Computed values

r²SCAN+rVV10 gives SrCuScTeSe$_{2}$ [Cmcm] a calculated least direct gap with spin-orbit coupling of 0.63 eV. Measurements on SnSe2 (P-3m1) find a smallest direct gap of 1.62 eV (optical measurement). r²SCAN+rVV10 gives SnSe$_{2}$ [Ibam] a calculated least direct gap with spin-orbit coupling of 1.79 eV. DFT-r2SCAN predicts that YNbPd$_{2}$Sn$_{2}$ [Pmn2$_{1}$] has a calculated least direct gap with spin-orbit coupling of 0.58 eV. DFT-r2SCAN predicts that BiInO$_{3}$ [C2/c] has a calculated least direct gap with spin-orbit coupling of 3.27 eV. DFT-r2SCAN predicts that ordered Mg$_{0.5}$Zn$_{0.5}$TeO$_{3}$ [C2/c] has a calculated least direct gap with spin-orbit coupling of 3.19 eV. r²SCAN+rVV10 gives Na2LiBiCl6 [R3] a calculated least direct gap with spin-orbit coupling of 3.41 eV. DFT-r2SCAN gives LiBi$_{2}$TaS$_{6}$ [R3] a calculated least direct gap with spin-orbit coupling of 1.18 eV. r²SCAN+rVV10 gives K2CaMgSb2 [P-4m2] a calculated least direct gap with spin-orbit coupling of 1.66 eV. DFT-r2SCAN gives MgHfWO$_{6}$ [P4$_{2}$nm] a calculated least direct gap with spin-orbit coupling of 2.91 eV. DFT-r2SCAN gives K$_{2}$SrTh$_{2}$Mo$_{6}$O$_{24}$ [P$\bar{1}$] a calculated least direct gap with spin-orbit coupling of 2.98 eV. DFT-r2SCAN predicts that SrSnF$_{6}$ [R$\bar{3}$] has a calculated least direct gap with spin-orbit coupling of 6.70 eV. r²SCAN+rVV10 gives Te$_{2}$Se [Pnnm] a calculated least direct gap with spin-orbit coupling of 0.16 eV. DFT-r2SCAN gives Cu$_{2}$ZrTeSeS [C2/m] a calculated least direct gap with spin-orbit coupling of 0.37 eV. DFT-r2SCAN gives CaBiGaB$_{2}$O$_{7}$ [Cmm2] a calculated least direct gap with spin-orbit coupling of 3.71 eV. r²SCAN+rVV10 gives RbSnGeCl$_{5}$ [C2/c] a calculated least direct gap with spin-orbit coupling of 2.54 eV. r²SCAN+rVV10 predicts that Cs$_{2}$Na$_{2}$ThSe$_{4}$ [C2/m] has a calculated least direct gap with spin-orbit coupling of 2.51 eV.